Compound & Symmetry & Case & measured & Functional & Remark & Calculated bandgap [eV] \\
\hline
monoclinic Co$_{2}$Ti$_{2}$SiGe & Pm, no. 6 & ordered Pm structure with 58% unlike-atom pairs & - & HSE12s & - & 0.00 \\
tetragonal Al$_{4}$AuCuHf$_{6}$ & I4/mmm, no. 139 & - & - & HSEsol & - & 0.00 \\
cubic Mo$_{5}$MgSe$_{8}$ & F-43m, no. 216 & - & - & GFN1-xTB (tight binding) & doubtful: the gap is so narrow that the bands may be crossed or inverted & 0.04 \\
Cu2Sb-type MnAlGe & P4/nmm & +0.5% uniaxial strain along [100] & unstrained MnAlGe (P4/nmm): band gap 0 eV (metallic, no gap) & HSE06 hybrid DFT & - & 0.00 \\
monoclinic Al$_{3}$InP$_{2}$SbAs & Cm, no. 8 & (100) plane strained biaxially by +2% & - & DFT-LDA & - & 0.65 \\
monoclinic Ag$_{3}$Au$_{4}$Zr$_{2}$ & C2/m, no. 12 & - & - & HSE06 hybrid DFT & - & 0.00 \\
orthorhombic Ir$_{13}$Cr$_{3}$ & Amm2, no. 38 & - & - & r2SCAN meta-GGA & - & 0.00 \\
orthorhombic Cd$_{6}$Se$_{4}$TeS & C222, no. 21 & - & - & HSE06 hybrid DFT & - & 1.49 \\
orthorhombic In$_{4}$BaO$_{7}$ & Pmmn, no. 59 & - & - & GGA-PBEsol & - & 1.29 \\
tetragonal AgK$_{5}$O$_{2}$Te & P4/mmm, no. 123 & - & - & HISS & - & 3.05 \\
orthorhombic BaEr$_{2}$NiO$_{5}$ & No. 71 & - & - & GGA-PBEsol & - & 0.00 \\
MnAu3In & P21/m & - & - & r²SCAN+rVV10 & - & 0.00 \\